- SbBrCl3 (P1), I-on-Br substitution (site 1 of 2), sublattice concentration 1/6: r2SCANh calculated max. energy gap near EF 1.971 eV, calculated energy gap between occupied and unoccupied states 1.929 eV
- Ti2RuNi2Al5(101) surface (P4/mmm), t_film = 5.7 Å: r2SCAN+rVV10 near-Fermi-level density of states (DOS, window half-width ≈ 0.2 eV) 0.661 states/eV per atom
- rhombohedral potassium niobium oxide (R3m), Se-on-O substitution, sublattice concentration 1/21: LDA (remark: doubtful: it includes the strain energy of another functional's geometry) substitution energy E_sub 5.97 eV
- Co8P8Te5Se3 (P1): r2SCAN enthalpy of formation -0.35 eV atom⁻¹
- Ac4Cu4O4Se3S (I4mm): HSE06 mean atomic volume 19.2 Å^3/atom
- CaPd3V4O12 (Im-3), Ga-on-vanadium substitution, sublattice concentration 1/8: WC near-Fermi-level density of states (DOS, window half-width ≈ 0.4 eV) 0.460 states/eV per atom, spin polarisation near the Fermi level 44.87 %, net spin magnetic moment per cell 5.743 μ_B, maximum site-projected spin moment 0.891 μ_B
- TlCdBr3 (Pnma), (001) surface, 15.2 Å film: HSE06 electron affinity (EA) 3.15 eV
- cadmium silicon phosphide (CdSiP2) (I-42d), Ru-on-Cd substitution, sublattice concentration 1/8: r2SCAN length of lattice vector a 5.647 angstrom, c lattice constant 10.44 angstrom, average distance from the dopant site to its 4 nearest neighbors 2.307 angstrom, volume change per atom -2.051 %
- Mg3CdZn4S8 (P3m1), Ag-on-Mg substitution (site 1 of 3), sublattice concentration 1/9: DD-r2SCANH calculated energy gap between occupied and unoccupied states 0.000 eV
- Ta2Co3Au2(0001) surface (R-3m), t_film = 19.9 Å: HISS (remark: doubtful: the cells may be in different spin or electronic states, so their differences needn't come from the stated change) vacuum work function 5.23 eV
- güggenite (MgCu2O3): BEEF-vdW near-Fermi-level density of states (DOS, window half-width ≈ 0.4 eV) 0.362 states/eV per atom
- TiV2Si6 (C222), neutral Si-site vacancy (next to 5 Si, 3 Ti and 2 V), 36-atom cell, chemical potentials of the pure elements: HSE06 (remark: doubtful: it includes the strain energy of another functional's geometry) defect formation enthalpy ΔHf 2.92 eV
- Ru2Co3(001) surface (Immm), t_film = 12.6 Å: PBEsol net magnetic moment μ 0.77 Bohr magnetons per atom
- TiAu2Cu(110) surface (P4/mmm), t_film = 4.2 Å: PBEsol (remark: doubtful) maximum site-projected spin moment 0.753 μ_B
- Ti3Ni (P63/mmc): LDA (remark: doubtful: it includes the strain energy of another functional's geometry) enthalpy of formation -0.09 eV atom⁻¹
- GeBi2Se4 (R-3m), neutral Se-on-Bi antisite, biaxial ε∥ = +0.8%, (0001) plane in the ordered lattice's basis, cell size 28 atoms: BEEF-vdW near-Fermi-level density of states (DOS, window half-width ≈ 0.4 eV) 0.427 states/eV per atom
- Ti4Nb3VN8 (Cm), Zr substituting for Ti (site 3 of 4), 1 in 12: MS0 (remark: doubtful: it includes the strain energy of another functional's geometry) substitution energy E_sub 0.30 eV
- CdCo2F6 (P-31m), (10-10) surface, 9.0 Å film: r2SCAN+rVV10 electron affinity (EA) 4.16 eV
- Heusler ScPd2Sn (Fm-3m): PBEsol mean atomic volume 17.1 Å^3/atom [measured: volume 17.19 Å³/atom (diffraction)]
- Cs2MgCl4(100) surface (I4/mmm), t_film = 5.1 Å: N12-SX electron affinity (EA) 1.14 eV
- Ca2Ni3O8(110) surface (C2/m), t_film = 10.0 Å: HSEsol calculated band-gap energy 1.96 eV
- Ge5S2Se2Te (Cm): HSE06 calculated direct band gap 0.384 eV
- Fe2BiSbO8 (Immm): PET-OMat-S (machine-learned potential) (remark: not the ground state) Voigt–Reuss–Hill shear modulus 71.02 GPa, E_Hill 185.9 GPa, highest zone-center phonon frequency of the computed cell 677.2 cm^-1, E_mix (ref. FeBiO4 and FeSbO4, both Cmmm) 4.637 meV atom⁻¹, Hill-averaged Poisson ratio 0.308, vL (polycrystal) 6.261 km s⁻¹
- ZrNbFe4 (F-43m): PBEsol (remark: doubtful) net magnetic moment μ 0.85 Bohr magnetons per atom